Computed values

[WC] Pd3V (No. 194): net magnetic moment = 0.00 μB per atom
[r2SCAN0] Cd2Zn4S5Te (P3): calculated smallest direct gap = 3.607 eV
[r2SCAN] PuSi (plutonium monosilicide) (No. 225) (remark: not the ground state; doubtful; without LO-TO splitting): highest zone-center phonon frequency = 217 cm⁻¹
[r2SCAN] SnBa4F10 (No. 87): mean electron effective mass = 1.17 electron masses
[r2SCAN] W (tungsten) (No. 66): volume = 16.3 Å³ per atom [measured: W (Im-3m): volume 15.85 Å³/atom (diffraction)]
[LDA] ZrRuMnAl (F-43m), -1.6% uniaxial strain along [001]: net magnetic moment = 0.47 μB per atom
[LDA] Cd3Hg2S4Se (No. 119) (remark: doubtful: it includes the strain energy of another functional's geometry): formation energy = -0.48 eV per atom
[PBEsol] CoHf6Te2 (No. 189): formation energy = -0.51 eV per atom
[PBEsol+D3] Cs2SiAsP (No. 46): hole mass (harmonic mean over directions) = 0.746 m_e
[DSH] AlGa3S4Cl4 (Cm): calculated band gap = 5.92 eV
[LDA] AlIn2TeSe2 (No. 8), -3% biaxial strain in the (001) plane, other dimensions held: hole mass (harmonic mean over directions) = 0.284 m_e
[MS1] Ni3Sr4P (No. 25): density of states within about 0.2 eV of the Fermi level = 0.528 states/eV per atom
[PBEsol] cristobalite-type germanium dioxide (No. 92): mean electron effective mass = 0.45 electron masses
[PET-OMat-S (machine-learned potential)] Zr6NO (No. 148): shear modulus (Hill average) = 59.29 GPa, Young's modulus (Hill average) = 153.9 GPa, elastic constant C11 = 196.4 GPa, elastic constant C12 = 88.87 GPa, elastic constant C13 = 88.52 GPa, elastic constant C33 = 221.6 GPa
[LDA] Ta5S8 (No. 12), +2.4% biaxial strain in the (100) plane: density of states within about 0.4 eV of the Fermi level = 0.412 states/eV per atom
[r2SCAN] Ir3NbTaCa (No. 139): density of states within about 0.4 eV of the Fermi level = 0.733 states/eV per atom
[MACE-MPA-0 (machine-learned potential)] AlMo3Nb3V (No. 146): shear modulus (Hill average) = 68.84 GPa, Young's modulus (Hill average) = 183.9 GPa, elastic constant C11 = 273.6 GPa, elastic constant C12 = 138.8 GPa, elastic constant C13 = 152.3 GPa, elastic constant C33 = 247.1 GPa
[HSE06] Au2Li (No. 227): density of states within about 0.2 eV of the Fermi level = 0.213 states/eV per atom
[HLE17] Cs2PdSe2 (Immm): calculated band gap = 1.18 eV
[HSE06] Al2GeSe (No. 122), -2.4% biaxial strain in the (001) plane: mean electron effective mass = 0.33 electron masses
[PBEsol] InGaBi2 (Pmm2): density = 9.315 g/cm³, mean distance to the nearest neighbour = 3.050 Å, lattice constant a = 5.581 Å, lattice constant b = 5.710 Å, lattice constant c = 3.370 Å, mean distance from the Bi site to its 6 nearest neighbours = 3.164 Å
[r2SCAN] C7H4NiO2S7 (C2/c): hole mass (harmonic mean over directions) = 3.969 m_e
[r2SCAN+rVV10] Ba2Hf13O22 (Cmce): volume = 13.0 Å³ per atom
[r2SCAN] Ga3ZnFe4 (No. 166), -2.4% uniaxial strain along [1-100], other dimensions held: calculated band gap = 0.00 eV
[r2SCAN] Co6WTa (No. 107): volume = 11.5 Å³ per atom
[optB88-vdW] BiF3 (bismuth trifluoride) (No. 63): volume = 13.7 Å³ per atom [measured: BiF3 (Fm-3m): volume 12.10 Å³/atom (295 K, diffraction)]
[r2SCAN] Zn4Si3GeO12 (P-1): volume = 8.5 Å³ per atom
[HSE06] Sr3SiO (No. 74), -0.5% biaxial strain in the (100) plane: longest distance from Si to its first shell of neighbours = 3.955 Å, strain normal to the (100) plane = 0.231 %
[HLE17] Ag4SF2 (I4/mmm): calculated smallest direct gap = 3.009 eV
[HSE06] HgAuY4 (No. 123): density of states within about 0.2 eV of the Fermi level = 1.071 states/eV per atom
[HSE06+BSE] CS2 (carbon disulfide) (No. 136), at 4 GPa: binding energy of the lowest direct exciton = 1.086 eV, energy of the lowest bright exciton = 2.242 eV
[r2SCAN] Mg2GaO4 (I4/mmm): formation energy = -1.94 eV per atom